| Formula | Symmetry | Method | Remark | Result | experimental value |
|---|---|---|---|---|---|
| TaFeSe$_{3}$ | #12 | r2SCAN+rVV10 | - | maximum on-site magnetic moment 2.71 μB; magnetic polarization J 0.00 T; unsigned degree of spin polarisation at E$_{F}$ 0.0 %; energy by which FM order is favored over the best competing order -143 meV per magnetic atom | - |
| FeZn$_{2}$O$_{3}$ | #44 | r2SCAN+U | - | maximum on-site magnetic moment 3.31 μB; magnetic polarization J 0.00 T; energy by which FM order is favored over the best competing order -47 meV per magnetic atom | - |
| Cr$_{5}$CsTe$_{3}$Se$_{5}$ | #8 | DFT-r2SCAN | - | maximum on-site magnetic moment 3.03 μB; magnetic polarization J 0.50 T; unsigned degree of spin polarisation at E$_{F}$ 100 %; energy by which FM order is favored over the best competing order -0.2 meV per magnetic atom | - |
| Co$_{5}$Th | #191 | DFT-PBE | - | maximum on-site magnetic moment 1.46 μB; magnetic polarization J 0.86 T; unsigned degree of spin polarisation at E$_{F}$ 71 %; energy by which FM order is favored over the best competing order 56 meV per magnetic atom | ordered moment 1.16 μB (for Co, magnetization), saturation moment per atom 0.783 μB (0 K) |
| Co$_{5}$Se$_{4}$I$_{2}$ | #115 | r2SCAN+rVV10 | - | maximum on-site magnetic moment 2.28 μB; magnetic polarization J 0.00 T; energy by which FM order is favored over the best competing order -180 meV per magnetic atom | - |
| CsCl-type HgLa | - | DFT-PBE | - | maximum on-site magnetic moment 0.17 μB; magnetic polarization J 0.07 T; unsigned degree of spin polarisation at E$_{F}$ 38 %; energy by which FM order is favored over the best competing order 11 meV per magnetic atom | - |
| Li2CuF4 | P21/c | DFT-r2SCAN | the magnetic order is undecided | maximum on-site magnetic moment 0.78 μB; magnetic polarization J 0.00 T; energy by which FM order is favored over the best competing order 0.0 meV per magnetic atom | - |
| CoCu$_{2}$O$_{3}$ | #59 | r2SCAN+U | - | maximum on-site magnetic moment 2.56 μB; magnetic polarization J 0.00 T; energy by which FM order is favored over the best competing order -88 meV per magnetic atom | - |